Crystal, Symmetry, Case, Functional, Remark, Calculated electronic band gap [eV], lab value
C14H4S12, P21, -, DD-r²SCANH, -, 3.01, -
ordered WS1.5Se0.5, "R3m, No. 160", "(0001) biaxial strain, ε∥ = -3.6%, ε⊥ = 0", r²SCAN+rVV10, -, 0.96, -
Cu3AsSe4, "Pc, No. 7", -, DFT-HSE06, -, 0.00, Cu3AsSe4 (I-42m): band gap = 0.88 eV (298 K)
HfVS4, C2/m, -, r²SCAN+D3(BJ), -, 0.00, -
Pd3Ag5, "P2/m, No. 10", lattice fixed to that of Ag5Cu3, N12, -, 0.00, -
Ga5Al2P3Sb4, R3m, -, DFT (LDA), -, 0.00, -
RbBrI6, C2/m, on the lattice of CsBrI6, DD-RSH-CAM, -, 2.08, -
Zr2Sn3SSe9, "P3m1, No. 156", uniaxial strain ε = +1.5% along [11-20], AK13, -, 0.87, -
MoCrAs2, "Pmc21, No. 26", at 12 GPa, HSE12s, -, 0.00, -
Co2TaY2, "Immm, No. 71", -1.5% equibiaxial strain in (001), DFT-PBEsol, -, 0.00, -
Au4Li3NaBr8, "R-3m, No. 166", -1.2% equibiaxial strain in (0001), OFR2, -, 2.76, -
Ti2Si2WC5, "P3m1, No. 156", -, DFT-HSE06, -, 0.00, -
MgAuNb, "P63/mmc, No. 194", -, MS1, -, 0.00, -
Mo2TiS6, P-31m, on the lattice of Hf2TiS6, DFT-HSE06, -, 0.00, -
Pt3Mn4, R3, at 5 GPa, HSE12s, not the ground state, 0.00, -
AgNbHf, "I4mm, No. 107", -, DFT-r2SCAN, -, 0.00, -
B3P2As, "Pmm2, No. 25", at 4 GPa, evGW@r²SCAN, -, 1.96, -
VMgN2, "R-3m, No. 166", ferromagnetic (0001) planes stacked antiferromagnetically, DFT-HSE06, doubtful, 0.85, -
AlGaS2Se, Cmc21, -, DFT-r2SCAN, -, 2.63, -
ordered GaP0.2As0.8, "Imm2, No. 44", -1.5% equibiaxial strain in (001), HSE06@PBE, -, 1.59, "unstrained GaP0.2As0.8 (alloy, F-43m): band gap = 1.65 eV (300 K, direct, electroreflectance)"
wolframite-type TaGaO4, "P2/c, No. 13", -2% equibiaxial strain in (010), DD-RSH-CAM, -, 6.53, "unstrained TaGaO4 (P2/c): band gap = 4.61 eV (powder, diffuse reflectance)"
Hf2Mg2SbAs, "Cmcm, No. 63", -, DFT-PBEsol, -, 0.00, -
Cu2SrO3, "Cmmm, No. 65", uniaxial strain ε = +3% along [001], DFT-HSE06, -, 0.00, -
Sn2Zn2Rb3Cs, "Pm, No. 6", -, DFT-HSE06, -, 0.89, -